First-principles data

tetragonal NiSr₂O₃I (space group P4/nmm, no. 129) was studied in PBEsol+DMFT, where its largest persistent d-electron local moment in the paramagnet equals 1.217 μ_B, its instantaneous d-shell moment (maximum over sites) equals 1.548 μ_B and its m*/m_band equals 2.890.
Within PBEsol, trigonal CoIrRu (space group P3m1, no. 156) (at 12 GPa) is found to have a V/N of 12.3 Å³ per atom.
Within GFN1-xTB (tight binding), 1T-NbSe2 (space group P-3m1) (+1.2% uniaxial strain along [11-20]) is found to have an electronic density of states near the Fermi level (within about 0.2 eV) of 1.220 states/eV per atom, an average electron speed at the Fermi level of 2.015 10⁵ m/s, a strain energy per atom of 0.542 meV/atom and an applied uniaxial stress (σ > 0 for tension) of 0.688 GPa.
Within rVV10, monoclinic Si₂HCl₅ (space group P2₁/c, no. 14) (+1.2% uniaxial strain along [001]) (remark: doubtful) is found to have a CBM effective mass of 1.97 m0.
orthorhombic Al₈Ni₂Nb (space group Immm, no. 71) (+3% biaxial strain in the (100) plane) was studied in HSE06, where its V/N equals 15.3 Å³ per atom.
Within r²SCAN, orthorhombic Co₂MgO₃ (space group Cmmm, no. 65) is found to have a calculated E_gap of 0.00 eV.
rhombohedral MoCdF₆ (space group R3̄, no. 148) (+1.6% biaxial strain in the (0001) plane) was studied in r2SCAN+rVV10, where its V/N equals 14.2 Å³ per atom.
Within PBEsol+DMFT, VCrP (space group P-31m) is found to have a largest persistent d-electron local moment in the paramagnet of 0.214 μ_B, an instantaneous d-shell moment (maximum over sites) of 1.995 μ_B and a m*/m_band of 1.300.
Within HSE06, orthorhombic Nb₂TiHfSi₄ (space group Pmmm, no. 47) is found to have an electronic density of states near the Fermi level (within about 0.2 eV) of 0.360 states/eV per atom.
rhombohedral SnMg₇O₈ (space group R3̄m, no. 166) was studied in LDA, where its orientationally averaged effective hole mass (harmonic average) equals 1.416 m0.
AgCd2GaS4 (space group Pmn21) (-4.5% biaxial strain in the (001) plane, other dimensions held) was studied in PBEsol, where its calculated E_g (direct) equals 1.132 eV. Experiment gives unstrained AgCd2GaS4 (orthorhombic, Pmn21) an optical gap of 2.15 eV (300 K).
Within r²SCAN, trigonal AlGa₃SbAs₃ (space group P3m1, no. 156) is found to have a compression modulus of 67 GPa.
Within HSE06, monoclinic HgSn₂Pb₂S₅ (space group Cm, no. 8) (+1.5% biaxial strain in the (001) plane) is found to have a CBM effective mass of 0.32 m0.
triclinic Cd₂Hg₂S₂TeSe (space group P1, no. 1) was studied in PET-OMAD-S (machine-learned potential), where its V/N equals 28.1 Å³ per atom.
TiAgCu2 (space group Pmm2) was studied in HSE03, where its calculated E_gap equals 0.00 eV.
Within PET-OMat-S (machine-learned potential), rhombohedral Zn₂Cd₂STe₃ (space group R3m, no. 160) (on the lattice of Mg2Zn2STe3) is found to have a c44 of 15.50 GPa, a VRH Poisson's ratio of 0.348, a longitudinal acoustic velocity (polycrystalline average) of 3.541 km s⁻¹, a transverse sound velocity v_t of the polycrystalline aggregate of 1.709 km s⁻¹ and a Debye temperature derived from elastic moduli of 185.2 K.
Within PET-OMat-S (machine-learned potential), tetragonal WCrZr (space group P4̄m2, no. 115) is found to have a softest optical mode frequency at q = 0 (negative if unstable) of 113.9 cm⁻¹.
Within PBEsol, orthorhombic MgCa₃S₄ (space group Cmmm, no. 65) is found to have a calculated E_gap of 2.32 eV.
rhombohedral NbW (space group R3̄m, no. 166) was studied in AM05 (remark: doubtful: it includes the strain energy of another functional's geometry), where its energy per atom referenced to the Cmme structure equals 478.5 meV/atom.
rhombohedral CuLaO₃ (space group R3̄c, no. 167) (+0.5% biaxial strain in the (0001) plane) was studied in PBEsol, where its V/N equals 11.4 Å³ per atom. In experiments on unstrained CuLaO3 (R-3c), the volume is 11.54 Å³/atom (diffraction).
Within r²SCAN, post-perovskite ferric oxide (space group Cmcm, no. 63) (+2.4% biaxial strain in the (010) plane) is found to have a V/N of 9.9 Å³ per atom. As measured, unstrained Fe2O3 (R-3c) has a volume of 10.09 Å³/atom (diffraction).
Within HSE06, orthorhombic Zn₂ZrHf₅O₂ (space group Amm2, no. 38) (at 4 GPa) is found to have a V/N of 16.0 Å³ per atom.
CuScSeTe (space group R3m) (on the lattice of CuGaSeTe) was studied in r2SCAN+rVV10 (remark: doubtful), where its average electron speed at the Fermi level equals 1.778 10⁵ m/s.
Within optPBE-vdW, FrRb2TaTe4 (space group P-42m) (P222 order with 67% unlike pairs) is found to have an orientationally averaged effective hole mass (harmonic average) of 1.018 m0.
Within r2SCAN+D3(BJ), orthorhombic GeSeTe (space group Immm, no. 71) (at 4.5 GPa) is found to have a V/N of 26.8 Å³ per atom.
minium (red lead) (+2% biaxial strain in the (100) plane) was studied in WC, where its calculated E_gap equals 1.07 eV. As measured, Pb3O4 (P42/mbc) has a band gap of 2.1 eV (n-type).
Within HSE06, rhombohedral ordered ScAs₀.₅Sb₀.₅ (space group R3̄m, no. 166) is found to have an electronic density of states near the Fermi level (within about 0.2 eV) of 0.117 states/eV per atom.
tetragonal ZnAuAgSiTe₄ (space group I4̄, no. 82) was studied in SCAN+rVV10, where its formation energy equals -0.12 eV atom⁻¹.
tetragonal CdZnK₆H₁₀ (space group I4̄2m, no. 121) (+2% biaxial strain in the (001) plane) was studied in r²SCAN, where its V/N equals 18.4 Å³ per atom.
Within PBEsol+DMFT, B2 RhSc is found to have a largest persistent d-electron local moment in the paramagnet of 0.039 μ_B, an instantaneous d-shell moment (maximum over sites) of 1.174 μ_B and a m*/m_band of 1.058.
tetragonal InYOS₂ (space group P4/nmm, no. 129) was studied in LAK, where its CBM effective mass equals 0.92 m0.
Within r2SCAN+D3(BJ)-ATM+SOC, triclinic C₁₀H₆Br₂AgAt₄N₂ (space group P1̄, no. 2) (at 1 GPa) (remark: doubtful: the average over energy may be far from the value at the Fermi level itself, and can even change the other way) is found to have an electronic density of states near the Fermi level (within about 0.4 eV) of 0.198 states/eV per atom.